DFT results

Crystal	Symmetry	System	Functional	Remark	Result	expt.
Zr3TiIn2C2	P3m1	-	GGA-PBEsol	doubtful	λ 0.155	-
fcc Ir	Fm-3m	+1.6% uniaxial strain along [110], other dimensions held	GGA-PBEsol	-	λ 0.416; electronic mean free path ℓ at 300 K 8.529 nm	unstrained Ir (Fm-3m): electron–phonon coupling constant 0.33 (by McMillan's formula, from Tc and Debye temperature with mu* = 0.13)
VWCu₂	Cmmm	-	r²SCAN	-	λ 0.864; electronic mean free path ℓ at 300 K 2.973 nm	-
TiAg₂In	F4̄3m	at the lattice parameters of ZrAg₂In	GGA-PBEsol	-	λ 0.437; electronic mean free path ℓ at 300 K 3.649 nm	-
Ta2WN3	Cm	-	r²SCAN	-	λ 0.704; electronic mean free path ℓ at 300 K 4.048 nm	-
Y2HfIn2	Immm	-	r²SCAN	-	λ 0.526; electronic mean free path ℓ at 300 K 2.558 nm	-
TaWMo₂As₄	Amm2	at the lattice parameters of TaWMo₂P₄	GGA-PBEsol	-	λ 0.236; electronic mean free path ℓ at 300 K 10.00 nm	-
Ag2CuAl	Imm2	on the lattice of Ag2CuIn	GGA-PBEsol	-	λ 0.541; electronic mean free path ℓ at 300 K 9.798 nm	-
tantalum diboride	Pmmn	-	r²SCAN	-	λ 0.761; electronic mean free path ℓ at 300 K 4.088 nm	-
Cu7Ge	Fm-3m	+0.75% shear strain between [110] and [001]	GGA-PBEsol	-	λ 0.183; electronic mean free path ℓ at 300 K 20.64 nm	-
LaScGa₂	Fm3̄m	-	r²SCAN	-	λ 0.338; electronic mean free path ℓ at 300 K 7.665 nm	-
TiRu	P4/mmm	-	GGA-PBEsol	-	λ 0.140; electronic mean free path ℓ at 300 K 34.15 nm	-
La₂Rh	Pnnm	-	r²SCAN	-	λ 0.885; electronic mean free path ℓ at 300 K 2.581 nm	-
RuB2-type osmium diboride	-	ε_biax = +2% in the (001) plane, all other strains zero	GGA-PBEsol	-	λ 0.539; electronic mean free path ℓ at 300 K 5.435 nm	unstrained OsB2 (Pmmn): electron–phonon coupling constant 0.5 (by McMillan's formula, inverted McMillan formula)
CaMgLaGa	F4̄3m	-	r²SCAN	-	λ 0.242; electronic mean free path ℓ at 300 K 9.975 nm	-
W₆MoSn	Pm3̄	at the lattice parameters of Nb₆MoSn	r²SCAN	-	λ 0.753; electronic mean free path ℓ at 300 K 2.995 nm	-